First-principles data

* cubic disodium oxide (Pn-3m, no. 224): rSCAN cell volume per atom 21 Å³ per atom [measured: Na2O (Fm-3m): volume = 14.25 Å³/atom (diffraction)]
* Na5Cl4Br (R-3m): PET-MAD-S 1.6+D3(BJ) (machine-learned potential) cell volume per atom 22 Å³ per atom
* monoclinic La3LuO6 (Pm, no. 6): SevenNet-l3i5 (machine-learned potential) cell volume per atom 16 Å³ per atom
* orthorhombic zirconium dioxide (Pnma, no. 62): GGA-PBEsol cell volume per atom 21 Å³ per atom [measured: ZrO2 (P21/c): volume = 11.70 Å³/atom (diffraction)]
* HfZrZn6 (I4mm): GGA-PBEsol cell volume per atom 16 Å³ per atom
* cubic BaCaTi2O6 (Fm-3m, no. 225), +0.75% equibiaxial strain in (111): r²SCAN cell volume per atom 12 Å³ per atom
* orthorhombic aluminum (Cmcm, no. 63): LDA cell volume per atom 17 Å³ per atom [measured: Al (Fm-3m): volume = 16.60 Å³/atom (diffraction)]
* wurtzite aluminum nitride (P6_3mc, no. 186), -2.4% equibiaxial strain in (0001): LDA cell volume per atom 10 Å³ per atom [measured: unstrained AlN (P63mc): volume = 10.43 Å³/atom (diffraction)]